DFT results

Within r2SCAN+rVV10, YB12 [Fm-3m, No. 225] is found to have a calculated band gap of 0.00 eV. In experiments on YB12 (Fm-3m), the band gap is 0 eV (a metal, no gap).

Within HSEsol, Y3RuP4O16 [P1, No. 1] is found to have a calculated band gap of 3.10 eV.

Within HSE06, Li24CuNb7O28 [P1] is found to have a calculated band gap of 1.71 eV.

Within HSE06, Ta3Zn3N [Fd-3m] is found to have a calculated band gap of 0.00 eV.

Co2SrO4 [P2_1/m, No. 11] was studied in HSE06, where its calculated band gap equals 2.73 eV.

Within r2SCAN+rVV10, HfZr2N4 [Cmcm] is found to have a calculated band gap of 0.20 eV.

RuZr3Ba2F20 [P1, No. 1] was studied in HSE06, where its calculated band gap equals 2.64 eV.

WZr7Ba8O24 [Pm-3m, No. 221] was studied in r2SCAN0, where its calculated band gap equals 2.07 eV.

Y2Pd5Ga5 [Pmmm] was studied in r²SCAN, where its calculated band gap equals 0.00 eV.

Within r2SCAN+rVV10, La4S2I3 [P-3m1, No. 164] is found to have a calculated band gap of 0.00 eV.

V3N2 [P6_3/mmc, No. 194] was studied in r²SCAN, where its calculated band gap equals 0.00 eV.

Within HSE06, Sn4Sr3BaO12 [Pm, No. 6] is found to have a calculated band gap of 3.36 eV.

Within HSE06, RhAsSe [P2_13, No. 198] is found to have a calculated band gap of 1.53 eV.

Within HSE06, α-MoMnO4 is found to have a calculated band gap of 3.34 eV.

GaW56Ti8 [R3m, No. 160] (non-spin-polarized) was studied in r²SCAN, where its calculated band gap equals 0.00 eV.

orthorhombic RuTe2 was studied in DD-r2SCANH with spin-orbit coupling, where its calculated band gap equals 0.74 eV. When RuTe2 (phase not stated) is measured, the band gap is 0.25 eV (thermal gap).

Within HSE06, Y5Gd3O12 [P1, No. 1] is found to have a calculated band gap of 5.40 eV.

K3Os2O8 [C2/m] was studied in r²SCAN, where its calculated band gap equals 0.00 eV.

BiLa3O [Pm-3m, No. 221] was studied in HSE06, where its calculated band gap equals 0.00 eV.

GaAgGeSe4 [I-4, No. 82] was studied in HSE06, where its calculated band gap equals 2.22 eV. Measurements on Ag0.5Ga0.5Ge0.5Se2 (alloy, I-42d) find a band gap of 2.01 eV (UV-Vis diffuse reflectance).

IrPTe [Pbca, No. 61] was studied in DD-RSH-CAM with spin-orbit coupling, where its calculated band gap equals 1.34 eV.

Within r²SCAN, InGeTe3 [P-31m, No. 162] is found to have a calculated band gap of 0.83 eV.

Within DD-r2SCANH with spin-orbit coupling, AlYN2 [Pna2_1, No. 33] is found to have a calculated band gap of 4.05 eV.

alpha-LaB3O6 was studied in HSE06, where its calculated band gap equals 7.41 eV.